First-principles data

DFT-PBE run on high-temperature hexagonal cesium copper trichloride finished: volume = 28.2 Å³/atom; vs experiment: CsCuCl3 (P6122): volume = 26.94 Å³/atom (diffraction)
DFT (LDA) run on SnPbSe2 in R-3m, no. 166 (remark: doubtful: it includes the strain energy of another functional's geometry) finished: formation energy = -0.44 eV/atom
MACE-MPA-0+D3(BJ) (machine-learned potential) run on α-magnesium chloride in R-3m, no. 166, at p = 1 GPa finished: volume = 21.2 Å³/atom; vs experiment: MgCl2 (R-3m) at ambient pressure: volume = 21.88 Å³/atom (diffraction)
PBE+D3(BJ) run on CuTe2I in P2_1/c, no. 14, [001]–[010] shear strain: +6.75% (remark: doubtful: it relaxed to a cell whose proportions differ from the given one's by over 8%) finished: theoretical smallest direct gap = 0.665 eV; vs experiment: unstrained CuTe2I (P21/c): optical gap = 1.2 eV (single crystal, 298 K, spectral reflectance)
rSCAN run on tetrairon nitride (Fe4N) in Pm-3m, no. 221, uniaxially strained by +1% along [001] finished: density of states within about 0.2 eV of the Fermi level = 0.594 states/eV per atom, spin polarisation near the Fermi level = -69.79 %, largest spin moment on one atom = 3.045 μB; vs experiment: unstrained Fe4N (E2_1 cubic, Pm-3m): ordered moment = 2.98 μB (for Fe, 1a site)
DFT-PBEsol run on ZrNbC2 in P4/mmm, no. 123 finished: lowest optical phonon at the zone centre (negative if imaginary) = 221.3 cm⁻¹
rigid-ion Morse (force field) run on zinc aluminate spinel, -1.6% (001) biaxial strain finished: volume = 9.2 Å³/atom; vs experiment: unstrained ZnAl2O4 (Fd-3m): volume = 9.46 Å³/atom (diffraction)
DFT-PBE run on ZnCdS2 in R3m, no. 160, -3% (0001) biaxial strain finished: energy relative to the unstrained cell = 15.11 meV/atom, mean in-plane stress, positive in tension = -3.489 GPa
optB88-vdW run on titanium disulfide (TiS2) in P-3m1, no. 164 (remark: without LO-TO splitting) finished: highest zone-center phonon frequency = 361 cm-1
AM05 run on titanium orthosilicate (TiSiO4) in P2, no. 3 finished: mean electron effective mass = 1.74 m_e
PET-MAD-S 1.6 (machine-learned potential) run on trigonal tellurium in P3_221, no. 154, uniaxially strained by +3.6% along [0001] (remark: without LO-TO splitting) finished: highest zone-center phonon frequency = 134 cm-1; vs experiment: unstrained Te (P3121): highest zone-centre phonon = 141.2 cm⁻¹ (powder, Raman)
SevenNet-l3i5 (machine-learned potential) run on PtCuIrRu in P4mm, no. 99 finished: bulk modulus = 190 GPa